First-principles data

* chalcopyrite copper indium ditelluride: r²SCAN, corrected for spin-orbit coupling theoretical band gap 0.25 eV [measured: band gap = 0.95 eV]
* SmNaP2S6 (No. 14): OFR2 (remark: 4f levels left out) theoretical band gap 2.85 eV
* 3R-copper indium oxide: r²SCAN0 theoretical band gap 2.77 eV
* NaBa2Cu3S5 (C2/m), on the r2SCAN structure: DD-r²SCANH with spin-orbit coupling theoretical band gap 1.81 eV
* Tl2TeBr6 (P4/mnc): vdW-DF3-opt2 theoretical band gap 1.92 eV [measured: optical gap = 2.06 eV (optical)]
* orthorhombic diantimony triselenide: HSE06, corrected for spin-orbit coupling theoretical band gap 1.41 eV [measured: band gap = 1.15 eV]
* herzenbergite (stannous sulfide): r²SCAN+rVV10, corrected for spin-orbit coupling theoretical band gap 0.96 eV [measured: band gap = 1.16 eV (orthorhombic (GeS-type, Pnma), single crystal, 20 K, x-polarised optical absorption)]
* Zn2EuP2 (No. 164): r2SCAN theoretical band gap 0.00 eV
* molybdenum(V) fluoride (No. 12): r²SCANh theoretical band gap 1.93 eV
* B1 barium monotelluride: HSE06 theoretical band gap 2.32 eV
* KSbSe2 (No. 2): HSEsol theoretical band gap 2.05 eV
* magnetite (Fe3O4) (Fd-3m): r²SCAN0 theoretical band gap 2.03 eV
* LBO (LBO), geometry: r2SCAN: G0W0 from PBE theoretical band gap 9.73 eV [measured: band gap = 7.75 eV (298 K, direct)]
* zinc-blende indium monoarsenide: HSE06 theoretical band gap 0.35 eV [measured: band gap = 0.35 eV (zincblende, 300 K)]
* KYTe2O6 (No. 62), geometry: r2SCAN: G0W0 from r²SCAN theoretical band gap 5.29 eV
* Th2Se5 (Pbcn): r2SCAN theoretical band gap 1.04 eV